ordered GeS0.5Se0.5 (Pmc2_1), freestanding sheet, 2 monolayers / HSE06 (remark: doubtful: the step to a band edge, which was taken from another method's bands, may not hold here) / calculated VBM–CBM gap 1.8 eV; vs experiment: bulk GeS0.5Se0.5 (alloy, Pnma): band gap = 1.38 eV (polarised absorption and photoreflectance)
zincblende InN, In-site Si, 1 of 16 replaced / r2SCAN / calculated HOMO-LUMO energy gap ΔEHL 0.000 eV
SnHfS2Se2, freestanding sheet / r²SCAN+SOC / DOS within ~0.4 eV of EF 0.120 states/eV per atom
ordered AlSe0.5S0.5, freestanding sheet / r2SCAN / E_vac − E_VBM 6.2 eV